First-principles data

compound  space group  case  method  remark  calculated bandgap energy [eV]  lab value
1T-SnSSe  -  ε_biax = +1.5% in the (0001) plane, all other strains zero  HSE06@PBE  -  1.41  SnSSe (alloy, P-3m1): band gap = 1.59 eV (nanostructure, diffuse reflectance)
MnPdF4  Cmmm, #65  using the MnNiF4 cell parameters  PBEsol  -  0.00  -
Fe2YSi2  I4/mmm, #139  using the Fe2ZrSi2 cell parameters  WC+SOC  -  0.00  -
SnSi5  P3m1  +2.4% biaxial strain in the (0001) plane  HSE06  -  0.81  -
magnetite (Fe3O4)  Fd-3m  at 6 GPa  PBE  -  0.00  -
BaCaZr2O6  I-42m, #121  using the BaSrZr2O6 cell parameters  LDA  -  3.54  -
AgCuAl  C2/m, #12  -  r2SCAN+rVV10  -  0.00  -
InGaP2  P3m1, #156  -  HSE06  -  1.30  Ga0.5In0.5P (alloy, F-43m): band gap = 1.9 eV (298 K, direct, random alloy (disordered Ga/In))
Ca2H2ClBr  P4mm  -3% biaxial strain in the (001) plane  GW (G0W0 from PBE)  -  6.19  -
In6TeSSe4  -  ultrathin sheet  r2SCAN  -  1.90  -
stannous iodide  -  ultrathin sheet  PBE  -  2.19  -
Rb2Na2Se3S3  Cm, #8  -  PBE  -  0.31  -
CaSn3O4  Cm, #8  -  HSE06@PBE  -  1.64  -
AuCu3-type ThSn3  Pm-3m  -3% biaxial strain in the (001) plane, other dimensions held  rSCAN  -  0.00  unstrained ThSn3 (L1_2, Pm-3m): band gap = 0 eV (a metal, no gap)
In2GaSb3  Imm2, #44  -4.5% [010] uniaxial strain, lateral dimensions fixed  SCAN  -  0.00  -
Ti5Al2C3  R-3m  +1% biaxial strain in the (10-10) plane  LDA  -  0.00  -
HfSSe  P3m1, #156  -  HSE06  doubtful: the step to a band edge, which was taken from another method's bands, may not hold here  1.25  -
Ba2CdB6O12  R-3, #148  -  PBE  -  4.66  band gap = 4.59 eV (powder, UV-vis-NIR diffuse reflectance)
MgZn2O3  Imm2, #44  biaxially strained by +1% in the (001) plane  WC  -  1.35  MgZn2O3 (alloy, P63mc): band gap = 3.99 eV (film, optical transmission)
Zr3Al3C5  P63/mmc, #194  1.5 GPa  r2SCAN  -  0.00  Zr3Al3C5 (P63/mmc) at ambient pressure: band gap = 0 eV (metallic, no gap)
rocksalt zinc monoxide  Fm-3m, #225  ε_biax = +4.5% in the (001) plane, all other strains zero  HSE06@PBE  -  1.89  unstrained ZnO (P63mc): band gap = 3.3 eV (298 K)
In3Al2BN6  P31m, #157  -  GLLB-SC  -  1.73  -
MoAg  Cmmm, #65  biaxially strained by +2.4% in the (010) plane  PW91  doubtful: it relaxed to a cell whose proportions differ from the given one's by over 8%  0.00  -
Mn2CoPd  P4/mmm, #123  +1% strain applied along the [001] axis  LDA  -  0.00  -
AgP2BiTe6  -  sheet  PW91  -  0.66  -
Heusler Ni2MnSn  -  biaxially strained by -2.25% in the (111) plane  PW91  -  0.00  -
CaHgGeSe3  P-6  -  LDA  -  0.57  -
InPO4  Pnma  -2.4% uniaxial strain along [010]  SCAN  -  3.70  unstrained InPO4 (Cmcm): band gap = 3.8 eV
zincblende gallium bismide  -  biaxially strained by -3% in the (110) plane  revPBE  -  0.00  -
chalcopyrite silver indium disulfide  I-42d, #122  -  HSE06@PBE  -  1.36  band gap = 1.87 eV (300 K)
SiGe  P3m1, #156  -  GW (G0W0 from PBE)  -  0.85  Si0.5Ge0.5 (alloy, amorphous): optical gap = 1.43 eV (film, hydrogenated a-Si,Ge:H, about 50 at.% Ge, magnetron sputtered, Tauc plot)
monoclinic indium(II) selenide  C2/m, #12  biaxially strained by +2.25% in the (010) plane  HSE06@PBE  -  0.92  unstrained InSe (ε and β): band gap = 1.25 eV (298 K, direct, approximate)